First-principles data

IrNi3 in R-3m was studied in r2SCAN+rVV10, where its calculated E_gap equals 0.00 eV. Within HSE06@PBE, the (11-20) surface of GaAlO3 in R3c (4.9 Å film) is found to have a calculated E_gap of 3.52 eV. As measured, GaAlO3 (alloy, R-3c) has a band gap of 6.45 eV (film, XPS energy-loss onset).